* monoclinic YCuS2 (space group P21/c, #14): DFT-r2SCAN calculated least direct gap 1.54 eV
* tetragonal YBiIrO5 (space group P4/nmm, #129): r2SCAN+rVV10 energy of formation -1.8 eV per atom
* L12-ordered Fe3Au: PBEsol+DMFT at 600 K with a fixed double counting magnetic ions' share of the states at the poorer edge of the gap by DMFT, taken as 0 if there is no gap or a wide band sets it 0.00 %, mean lasting moment of the Fe atoms by DMFT 2.29 μB
* MnCo2Cu2Be2Ga (space group P4/mmm): DFT-r2SCAN bulk modulus 148 GPa
* monoclinic Sr2MoO4 (space group P21/c, #14): r2SCAN+U shear modulus 58 GPa, Young's modulus 151 GPa
* CuMnInO3 (space group R3m): r2SCAN+U shear modulus 32 GPa, Young's modulus 89 GPa
* rhombohedral KYO2 (space group R-3m, #166): DFT-HSE06 calculated least direct gap 5.87 eV
* monoclinic BaNi3Se4 (space group P2, #3): DFT-r2SCAN density 5.36 g/cm³, energy above competing phases 117 meV/atom, cohesive energy 4.00 eV/atom
* Cu2SiO5 (space group P-1): DFT-r2SCAN volume 12 Å³ per atom
* tetragonal CuInSnGeAs4 (space group I-4, #82): DFT-r2SCAN energy of formation -0.2 eV per atom
* half-Heusler LiMgP: DFT-r2SCAN shear modulus 47 GPa, Young's modulus 110 GPa
* trigonal yttrium oxytelluride (space group P-3m1, #164): r2SCAN+rVV10 net moment 0.0 μB per atom
* Fe3Co2Ni (space group P4/mmm): DFT-r2SCAN largest atomic moment 3.10 μB, magnetisation 2.28 T, size of the spin polarisation at Fermi level 69 %, lead of parallel spins over the best other order 25 meV per magnetic atom
* hexagonal V2Mn3Ge (space group P63/mmc, #194): DFT-r2SCAN density 6.78 g/cm³, energy above competing phases 202 meV/atom, cohesive energy 3.90 eV/atom, states at Fermi level 0.53 per eV per atom
* monoclinic Nb2SeS2 (space group P21/m, #11): optB88-vdW volume 19 Å³ per atom
* monoclinic TeSeO4 (space group Cc, #9): r2SCAN+rVV10 volume 15 Å³ per atom [experimental value: TeSeO4 (P1): volume 15.14 Å³/atom (diffraction)]